{"formula": "Al2Fe3Si3", "sg": "No. 2", "xc": "r2SCAN+rVV10", "compression modulus [GPa]": 190, "experiment": "bulk modulus = 152 GPa (polycrystal, 98% dense, ultrasonic sound velocities)"}
{"formula": "MgSiO3", "sg": "Pbca", "xc": "r²SCAN", "density ρ [g/cc]": 3.21, "formation energy ΔEcp relative to the most competing phases [meV per atom]": -6, "cohesive energy per atom [eV/atom]": 6.05, "experiment": "density = 3190 kg/m³ (enstatite)"}
{"formula": "AgCs2Pd2", "sg": "No. 166", "xc": "r2SCAN+rVV10", "density ρ [g/cc]": 4.85, "formation energy ΔEcp relative to the most competing phases [meV per atom]": 12, "cohesive energy per atom [eV/atom]": 2.75, "electronic density of states at the Fermi level N(EF) [per eV per atom]": 0.43}
{"formula": "CoCu3Ga6", "sg": "No. 156", "xc": "r²SCAN", "magnetization M [Bohr magnetons per atom]": 0.00}